First-principles data

Crystal & Space group & Case & Functional & Remark & Result & measured \\
\hline
Mg3Gd & Fm-3m & (110) surface, 5.1 Å film & LDA (VWN) & not the ground state; doubtful: it includes the strain energy of another functional's geometry & E$_{surf}$ 0.90 J m⁻² & - \\
SrPd$_3$Au$_2$ & P6/mmm, #191 & neutral vacant Sr site, 36 atoms/cell & TASK & - & DOS within ~0.4 eV of E$_F$ 0.565 states/eV per atom & - \\
In$_6$Ga$_2$Te$_3$Se$_3$S$_2$ & Cm, #8 & - & PBEsol+D3 & doubtful: it includes the strain energy of another functional's geometry & mixing energy relative to In$_3$GaSe$_3$S and In$_3$GaTe$_3$S in the R3m structure 5.789 meV atom⁻¹ & - \\
BaPdCl4 & Pbcn & - & hybrid DFT (HSE06) & - & lattice parameter along the a axis 6.966 angstrom; b 12.65 angstrom; lattice constant c 7.653 angstrom; mass per unit volume 3.799 g/cc; mean nearest-neighbour (NN) spacing 2.454 angstrom; minimum interatomic distance 2.304 angstrom & a = 6.867, b = 12.588, c = 7.502 Å (diffraction, on the paper's own axes) \\
Sc$_4$ZnC$_2$Bi(11-20) surface & P-6m2, #187 & d$_{slab}$ = 6.7 Å & DFT (r2SCAN) & - & E$_{surf}$ 1.20 J m⁻² & - \\
RhCo3Ni2Al6 & Fmmm & Pd substituting for Ni, 1 in 4 & DFT (PBEsol) & - & DOS within ~0.4 eV of E$_F$ 0.534 states/eV per atom; maximum spin magnetic moment on a single atom 0.408 Bohr magnetons & - \\
RuO2 & P42/mnm & Se substituting for O, 1 in 16 & r²SCAN+D3(BJ)-ATM & doubtful: it includes the strain energy of another functional's geometry & substitution energy E$_{sub}$ 4.03 eV & - \\
Pd$_3$ZnO$_6$ & Cmmm, #65 & neutral vacant Pd site (6-fold site), relative to the pure elements, supercell of 40 atoms & SOGGA11 & doubtful: it includes the strain energy of another functional's geometry & formation energy 4.15 eV & - \\
Ba$_2$SrAg & R3m, #160 & - & PET-MAD-S 1.6 (machine-learned potential) & - & E$_{form}$ -0.06 eV atom⁻¹ & - \\
Cs2NaTiF6 & Fm-3m & (110) surface, 6.2 Å film & DFT (LDA) & - & workfunction 1.97 eV & - \\
β-MoGe2 & I4/mmm & Ta substituting for Mo, 1 in 9 & DFT (r2SCAN) & - & DOS within ~0.4 eV of E$_F$ 0.252 states/eV per atom & - \\
Ca$_6$PdAu$_5$(010) surface & Cmmm, #65 & d$_{slab}$ = 15.1 Å & HISS & doubtful: it includes the strain energy of another functional's geometry & E$_{surf}$ 0.62 J m⁻² & - \\
Ba$_2$ZnBi$_2$ & Ibam, #72 & - & hybrid DFT (HSE06) & - & computed smallest valence-to-conduction band gap at the same k-point 0.847 eV & - \\
Ga$_4$Al$_4$As$_7$Sb & Cm, #8 & neutral vacant Al site (site 4 of 4), relative to the pure elements, supercell of 32 atoms & DFT (r2SCAN) & doubtful & formation energy 3.93 eV & - \\
SrAgAl$_2$Si(100) surface & Imm2, #44 & d$_{slab}$ = 4.2 Å & DFT (r2SCAN) & - & computed band gap E$_g$ 0.00 eV & - \\
TiMoAl4 & I-4m2 & W substituting for Mo, 1 in 4 & optB88-vdW & doubtful: it includes the strain energy of another functional's geometry & substitution energy E$_{sub}$ 0.51 eV & - \\
Ti5Se2S2 & C2/m & - & TM & doubtful: it includes the strain energy of another functional's geometry & E$_{form}$ -1.27 eV atom⁻¹ & - \\
CuAg$_3$Cd$_2$Si$_2$Te$_8$ & C2, #5 & - & DFT (PBEsol) & doubtful: the gap is so narrow that the bands may be inverted & hole effective mass (harmonic mean over directions) 0.107 m_e & - \\
RhCoNiAl$_3$ & P3m1, #156 & substitutional In on the Al site (next to 6 Al, 3 Co, 2 Ni and 3 Rh), 16.7% In doping & DFT (r2SCAN) & - & DOS within ~0.4 eV of E$_F$ 0.311 states/eV per atom; spin polarization near the Fermi level 19.55 %; maximum spin magnetic moment on a single atom 1.234 Bohr magnetons & - \\
AuCu$_3$Al$_2$ & I4$_1$/amd, #141 & - & DFT (r2SCAN) & - & DOS within ~0.4 eV of E$_F$ 0.217 states/eV per atom & - \\
LaZnSn & P6$_3$/mmc, #194 & substitutional Zr on the La site (site 1 of 2), on 1 of 12 sublattice sites & DFT (r2SCAN) & - & lattice parameter along the a axis 4.558 angstrom; lattice constant c 17.16 angstrom; average bond length at the dopant site (12 nearest neighbors) 3.423 angstrom; change in cell volume per atom -2.162 % & - \\
In$_2$Al & Fddd, #70 & neutral Al self-interstitial, 36 atoms/cell & DFT (r2SCAN) & - & DOS within ~0.4 eV of E$_F$ 0.408 states/eV per atom & - \\
CdZn2STe2 & Imm2 & - & PET-OMAD-S (machine-learned potential) & without LO-TO splitting & maximum zone-center phonon frequency (no LO-TO splitting) 254 1/cm & - \\
stannite-type Cu$_2$CdGeTe$_4$ & - & substitutional Mn on the Cd site, on 1 of 5 sublattice sites & PET-OMat-S (machine-learned potential) & - & substitution energy E$_{sub}$ 0.66 eV & - \\
KAg$_3$ClF$_5$ & Pm, #6 & - & PET-MAD-S 1.6 (machine-learned potential) & - & E$_{form}$ -1.50 eV atom⁻¹ & - \\
Y$_4$GeBiSe$_2$ & P2/m, #10 & substitutional Pb on the Bi site, on 1 of 4 sublattice sites & DFT (LDA) & doubtful: it includes the strain energy of another functional's geometry & substitution energy E$_{sub}$ 0.78 eV & - \\
Au3Mg2Cu2 & I4mm & - & SCAN+rVV10 & doubtful: it includes the strain energy of another functional's geometry & mixing energy relative to Au$_3$Mg$_4$ and Au$_3$Cu$_4$ in the I4/mmm structure -32.26 meV atom⁻¹ & - \\
Ti$_6$Cu$_4$In$_5$Pb & Amm2, #38 & - & DFT (PBEsol) & - & average volume per atom 17.0 Å3/atom & - \\
Y$_2$Pd$_9$Te & P4/mmm, #123 & substitutional Fe on the Pd site (site 2 of 4), on 1 of 36 sublattice sites & DFT (r2SCAN) & - & DOS within ~0.4 eV of E$_F$ 0.473 states/eV per atom; spin polarization near the Fermi level -9.33 %; net spin magnetic moment per cell 3.984 Bohr magnetons; maximum spin magnetic moment on a single atom 3.425 Bohr magnetons & - \\
Sc$_5$Pd$_4$Au(101) surface & P4/mmm, #123 & d$_{slab}$ = 12.8 Å & vdW-DF2 & - & DOS within ~0.2 eV of E$_F$ 0.797 states/eV per atom & - \\
Mg$_2$Rh$_3$Si(010) surface & Cmmm, #65 & d$_{slab}$ = 12.7 Å & hybrid DFT (HSE06) & - & DOS within ~0.2 eV of E$_F$ 0.245 states/eV per atom & - \\
Hg$_2$Zn$_4$S$_2$Te$_3$Se & Cm, #8 & - & hybrid DFT (HSE06) & doubtful: it includes the strain energy of another functional's geometry & mixing energy relative to HgZn$_2$SSe$_2$ and HgZn$_2$STe$_2$ in the P3m1 structure 2.765 meV atom⁻¹ & - \\